DFT results

With PBEsol, we obtain for RuIrCo2 (P4/mmm) (on the lattice of TaIrCo2) a Drude ħω_p (c-axis component) of 6.914 eV, a direction-averaged resistivity scaling figure of merit (ρ0λ) of 4.850 10⁻¹⁶ Ω m², a basal-plane resistivity scaling figure of merit (ρ0λ) of 4.857 10⁻¹⁶ Ω m² and a bulk resistivity × MFP, c direction of 4.836 10⁻¹⁶ Ω m².
Calculations on Pb2Sn4Se3Te3 (P2/m, No. 10) (-3.6% biaxial strain in (001), no Poisson relaxation) with LDA yield an energy difference ΔE with respect to the unstrained lattice of 30.22 meV/atom and a ⟨σ∥⟩ (tension positive) of -5.028 GPa.
With r2SCAN+rVV10, we obtain for BiRuO3 (R3c, No. 161) (uniaxial ε_[0001] = +1.5%, ε⊥ = 0) a density of electronic states g(E) within roughly 0.2 eV on either side of the Fermi level of 0.669 states/eV per atom.
Calculations on zeta′-Au5Sn (-0.75% (0001) biaxial strain) with PBE yield a density of electronic states g(E) within roughly 0.2 eV on either side of the Fermi level of 0.255 states/eV per atom.
Calculations on Ni (Fm-3m) with LDA yield an elastic-constant Debye temperature TD of 528.9 K. When Ni (Fm-3m) is measured, the Debye temperature is 375 K (coarse-grained).
Calculations on NbZrC2 (R-3m, No. 166) (in the HfZrC2 lattice) with PBEsol yield a density of electronic states g(E) within roughly 0.2 eV on either side of the Fermi level of 0.341 states/eV per atom and a ⟨vF⟩ of 5.978 10⁵ m/s.
With MACE-MPA-0 (machine-learned potential), we obtain for SrHfNi2Sb2 (R3m, No. 160) a lowest optical phonon frequency at Γ (imaginary shown as negative) of 70.09 cm^-1.
Calculations on InGa3Te4 (P3m1, No. 156) with PBE+D3(BJ) (remark: doubtful: the gap is so narrow that the bands may be inverted) yield an average electron effective mass of 0.35 m_0.
With SCAN, we obtain for Ge-IV a density of electronic states g(E) within roughly 0.2 eV on either side of the Fermi level of 0.151 states/eV per atom.
Calculations on HfSnS4 (P3m1, No. 156) with PET-OMat-S+D3(BJ) (machine-learned potential) yield a V/N of 22 A^3/atom.
Calculations on Ge2As2Te5 (P-3m1, No. 164) (ε_[11-20] = +3%, uniaxial) with GW (G0W0@PBE) yield a theoretical direct gap Eg,dir of 0.361 eV.
Calculations on Mn2CuCoGe2 (P-6m2) with MACE-MPA-0 (machine-learned potential) yield a B0 of 119 GPa.
Calculations on rock-salt YSe (Fm-3m) with SevenNet-l3i5 (machine-learned potential) yield a V/N of 24 A^3/atom. When YSe (Fm-3m) is measured, the volume is 23.76 Å³/atom (diffraction).
With AM05, we obtain for Ti3HfCN3 (R3m) (+4.5% biaxial strain in the (0001) plane) a density of electronic states g(E) within roughly 0.2 eV on either side of the Fermi level of 0.390 states/eV per atom.
Calculations on chalcopyrite CuGaSe2 with PET-OMAD-S (machine-learned potential) yield a V/N of 21 A^3/atom. As measured, it has a volume of 21.76 Å³/atom (293 K, diffraction).
Calculations on orthorhombic tridymite (SiO2) (C2221, No. 20) (ε_[010] = +1.5%, uniaxial) with PBEsol yield an energy difference ΔE with respect to the unstrained lattice of 0.566 meV/atom and a uniaxial normal stress (compression negative) of 0.918 GPa.
With PET-MAD-S 1.6 (machine-learned potential), we obtain for HfGeO4 (Pmn21, No. 31) (-0.8% (001) biaxial strain) an energy difference ΔE with respect to the unstrained lattice of 0.711 meV/atom and a ⟨σ∥⟩ (tension positive) of -0.802 GPa.
Calculations on ErVO3 (Pm-3m) with PET-OMat-S (machine-learned potential) yield a VRH shear modulus G of 56.93 GPa, a modulus of elasticity (Hill average) of 154.5 GPa, a C11 of 281.9 GPa, a C12 of 129.0 GPa, a C44 of 46.65 GPa and a Poisson's ratio from the Hill-averaged bulk and shear moduli of 0.357.
Calculations on SrCaTi2O6 (P4/mmm, No. 123) with PBE yield a lattice parameter along the a axis of 5.536 angstrom, a c-axis lattice parameter of 3.912 angstrom, a theoretical density of 4.425 g/cc and a mean distance to the closest neighbouring atom of 2.118 angstrom.
With PBEsol, we obtain for ZrNb2MoN4 (P2/m, No. 10) a heat of formation of -1.2 eV per atom.
With r2SCAN, we obtain for HfZr5Au2Ag (Fmm2, No. 42) (+3% (001) biaxial strain) a longest Ag bond length in the first coordination shell of 3.304 angstrom and a lattice strain Δd/d0 of the (001) planes of -4.076 %.
With SevenNet-l3i5 (machine-learned potential), we obtain for LaGdCuO4 (Cmcm) a V/N of 14 A^3/atom.
With PET-OMAD-S+D3(BJ) (machine-learned potential), we obtain for In2SeS (P-6m2, No. 187) (remark: without LO-TO splitting) a maximum zone-center phonon frequency (no LO-TO splitting) of 283 cm^-1.
Calculations on SnSi5C6 (P31m, No. 157) with LDA (remark: doubtful: it includes the strain energy of another functional's geometry) yield a heat of formation of -0.1 eV per atom.